Simulation summary

Mn$_3$InC (Pm$\bar{3}$m) (spin-unpolarized) was studied in DFT (PBEsol), where its a equals 3.833 Å, its ρ$_{calc}$ equals 8.602 g/cm^3 and its average nearest-neighbor distance ⟨d$_{NN}$⟩ equals 2.075 Å. Experiment gives Mn3InC (Pm-3m) a = 3.997 Å (room-temperature powder XRD).

CdCl2-type NiCl2 (R-3m) (-3% biaxial strain in the (0001) plane) was studied in HSEsol, where its net magnetic moment μ equals 0.67 Bohr magnetons per atom.

La$_2$MnFeO$_6$ (Fm$\bar{3}$m) was studied in PET-OMat-S (machine-learned potential) (remark: without LO-TO splitting), where its maximum zone-center phonon frequency (no LO-TO splitting) equals 619 cm⁻¹.

B$_2$PN (P$\bar{4}$m2) was studied in DFT (PBE), where its calculated band-gap energy equals 0.47 eV.

Within DFT (PBEsol), ordered Ge$_{0.75}$Si$_{0.25}$ (P$\bar{4}$m2) is found to have a G$_{VRH}$ of 53.31 GPa, a modulus of elasticity (Hill average) of 129.2 GPa, an elastic tensor component C$_{11}$ of 153.7 GPa, an elastic tensor component C$_{12}$ of 22.46 GPa and an elastic tensor component C$_{13}$ of 48.51 GPa.

Within DFT (PBE), ordered Sc$_{0.75}$In$_{0.25}$N (I4/mmm) is found to have an atomic volume of 11.9 Å^3/atom.

B$_4$P$_2$AsSb (Pmm2) was studied in GFN1-xTB (tight binding) (remark: without LO-TO splitting), where its maximum zone-center phonon frequency (no LO-TO splitting) equals 743 cm⁻¹.

CdSnGe2O7 (C2) was studied in MACE-MPA-0 (machine-learned potential), where its G$_{VRH}$ equals 41.91 GPa, its modulus of elasticity (Hill average) equals 112.9 GPa, its ν$_{VRH}$ equals 0.347, its polycrystalline P-wave velocity equals 5.699 km s⁻¹, its polycrystalline shear wave velocity equals 2.759 km s⁻¹ and its Debye temperature from elastic constants equals 388.8 K.

CoPd$_3$Ge$_2$Si$_2$ (Pm) was studied in DFT (PBEsol), where its ρ$_{calc}$ equals 8.361 g/cm^3, its average nearest-neighbor distance ⟨d$_{NN}$⟩ equals 2.394 Å, its a equals 5.612 Å, its length of lattice vector b equals 3.371 Å, its c-axis lattice parameter equals 6.086 Å and its conventional unit-cell parameter β equals 90.50 °.

Li$_2$FeO$_3$ (Cmc2$_1$) ((100)-plane biaxial strain: +1%) was studied in PBEsol0 (remark: doubtful: the step to a band edge, which was taken from another method's bands, may not hold here), where its calculated band-gap energy equals 2.94 eV.

Within r2SCAN meta-GGA, magnesium orthogermanate (P$\bar{3}$m1) is found to have a conduction-band effective mass of 0.40 m₀.

YPt$_2$SnP (P4/nmm) was studied in DFT (PBE), where its atomic volume equals 19.9 Å^3/atom.